* Bi4GeTe7 [P-3m1]: optB88-vdW unit-cell edge length a 4.418 Å, unit cell dimension c 24.320 Å [experiment: a = 4.352 Å (hexagonal)]
* SrMn2As2 [P-3m1]: rVV10 mean atomic volume 22.6 Å³/atom
* platinum diarsenide [Pa-3]: r²SCAN+rVV10, corrected for spin-orbit coupling enthalpy of formation -0.59 eV per atom [experiment: formation enthalpy -175.7 kJ/mol (powder, 298 K, torsion effusion decomposition pressures)]
* B2 MgAg [Pm-3m]: GGA-PBEsol isotropic shear modulus 31.7 GPa, aggregate Young's modulus 83.0 GPa, effective isotropic Poisson ratio 0.311, second-order elastic constant C11 90.6 GPa, second-order elastic constant C12 64.3 GPa, second-order elastic constant C13 64.3 GPa [experiment: C11 84 GPa (B2, single crystal, 298 K), C12 56 GPa (B2, single crystal, 298 K)]
* Lu5Sn3 [P6_3/mcm]: optB86b-vdW enthalpy of formation -0.68 eV per atom
* orthorhombic perovskite neodymium gallate: HSE06 (remark: without LO-TO splitting) ω_max(Γ) 697 cm^-1
* Ba5Ta4O15 [P-3m1]: GGA-PBEsol unit-cell edge length a 5.763 Å, unit cell dimension c 11.763 Å [experiment: a = 5.79, c = 11.75 Å (Ba5Ta4O15 type)]
* A15 niobium-germanium: BEEF-vdW longitudinal elastic wave velocity 5.47 km/s, S-wave velocity VS 2.65 km/s, Debye characteristic temperature 343 K [experiment: longitudinal speed of sound 5.78 km/s (300 K), transverse speed of sound 2.9 km/s (300 K), Debye temperature 302 K]
* CsCl-type LaMg: vdW-DF-cx unit-cell edge length a 3.922 Å [experiment: a = 3.965 Å (diffraction)]
* half-Heusler TiNiSb: GGA-PBE unit-cell edge length a 5.952 Å [experiment: a = 5.872 Å (diffraction)]
* K2Hg(CN)4 [Fd-3m]: revPBE+D3 calculated minimum direct band gap 5.99 eV
* monoclinic lanthanum vanadate: r²SCAN enthalpy of formation -3.29 eV per atom
* fergusonite samarium niobate: GGA-PBE mean atomic volume 13.3 Å³/atom
* CaZn2N2 [P-3m1]: r²SCAN0 calculated minimum direct band gap 2.89 eV [experiment: band gap 1.9 eV (crystalline CaZn2N2, powder, 300 K, optical absorption)]
* YBCO (Ba2YCu3O7): revPBE+D3 longitudinal elastic wave velocity 5.52 km/s, S-wave velocity VS 3.03 km/s, Debye characteristic temperature 420 K [experiment: longitudinal speed of sound 4.2 km/s (ceramic, 300 K), transverse speed of sound 2.6 km/s (ceramic, 300 K), Debye temperature 410 K (calorimetric, C/T vs T^2 fit, T^2 = 25-81 K^2, Schottky part omitted, low-temperature specific heat)]
* cubic sodium molybdate: r²SCAN (remark: of the electrons alone, at long wavelengths) refractive index 1.68, optical anisotropy Δn 0.000 [experiment: refractive index 1.714]
* sodium indate [R-3m]: GGA-PBE enthalpy of formation -1.62 eV per atom
* Cs2AgVS4 [Fddd]: BLYP mean atomic volume 35.9 Å³/atom [experiment: volume 30.87 Å³/atom (diffraction)]
* gallium nitride: rev-vdW-DF2 (remark: without LO-TO splitting) ω_max(Γ) 665 cm^-1 [experiment: highest zone-centre phonon 692 cm⁻¹ (300 K, inelastic x-ray scattering)]
* Cu2CdSiS4 [Pmn2_1]: r²SCAN-L mean atomic volume 19.2 Å³/atom [experiment: volume 19.24 Å³/atom (diffraction)]
* MnP-type iridium monosilicide [Pnma]: PBE0 calculated E_gap 0.00 eV
* spinel Er2CdS4: optB86b-vdW mean atomic volume 24.6 Å³/atom [experiment: volume 24.42 Å³/atom (diffraction)]
* L21 Co2FeGa: r²SCAN+D3 Co spin magnetic moment ms 1.31 Bohr magnetons, Fe spin magnetic moment ms 2.94 Bohr magnetons
* pyrophanite (manganese titanate) [R-3]: BLYP unit-cell edge length a 5.183 Å, unit cell dimension c 14.507 Å [experiment: a = 5.138, c = 14.282 Å (ilmenite, powder, 300 K, hexagonal setting, joint x-ray and neutron Rietveld refinement)]
* Fe2Ge3 [P-4c2]: revTPSS unit-cell edge length a 5.466 Å, unit cell dimension c 8.834 Å [experiment: a = 5.585, c = 8.94 Å]
* rock-salt rubidium fluoride: PBE0 zone-center transverse-optic mode frequency ωTO 140 cm^-1 [experiment: zone-centre TO phonon 156 cm⁻¹ (infrared reflectivity oscillator fit)]
* corundum-type Ti2O3 [R-3c]: GGA-PBEsol unit-cell edge length a 5.041 Å, unit cell dimension c 13.866 Å [experiment: a = 5.16, c = 13.57 Å]
* TlAsSe2 [P21/c]: r²SCAN0 unit-cell edge length a 6.383 Å, unit-cell parameter b 24.319 Å, unit cell dimension c 12.668 Å, beta 108.29 °
* barium chromate [Pnma]: PBE+D3 mean atomic volume 15.5 Å³/atom [experiment: volume 15.38 Å³/atom (diffraction)]
* CdI2-type manganese iodide: GGA-PBE calculated E_gap 1.62 eV [experiment: MnI2 (P-3m1): band gap 4.4 eV (film, 1 layer, scanning tunnelling microscopy and spectroscopy)]
* Rb2Zn3(SeO3)4 [P2_1/c], based on the r2SCAN crystal structure: G₀W₀@r²SCAN, plus r²SCAN's shift by spin-orbit coupling calculated E_gap 7.04 eV
* Ni2Mo3O8 [P6_3mc]: vdW-DF2 mean atomic volume 11.7 Å³/atom